First-principles data

DyOBr (P4/nmm, #129)
functional: DFT-HSE06
remark: 4f levels left out
computed smallest direct band-gap energy E_g,dir: 5.64 eV

sodium orthotantalate (C2/c, #15)
functional: DFT-HSE06
computed smallest direct band-gap energy E_g,dir: 6.43 eV

Na2WO4 (C2/c)
functional: DFT-HSE06
computed smallest direct band-gap energy E_g,dir: 5.57 eV

Na13C4F12 (P4/mmm)
functional: DFT-HSE06
computed smallest direct band-gap energy E_g,dir: 3.44 eV

Zn2H3(BF4) (C2, #5)
functional: HSE06+D3
computed smallest direct band-gap energy E_g,dir: 5.42 eV
density ρ: 2.95 g cm⁻³
ΔE vs. competing phases: 59 meV per atom

cesium tin chloride (R3c, #161)
functional: DFT-r2SCAN
computed smallest direct band-gap energy E_g,dir: 3.16 eV
experimental value: CsSnCl3 (Pm-3m): optical gap 2.83 eV (at room temperature, by diffuse reflectance, on a powder)

Sm3CuSnS7 (P63, #173)
functional: DFT-HSE06
remark: 4f levels left out
computed smallest direct band-gap energy E_g,dir: 2.65 eV

ScHI2 (R3m, #160)
functional: DFT-HSE06
computed smallest direct band-gap energy E_g,dir: 3.23 eV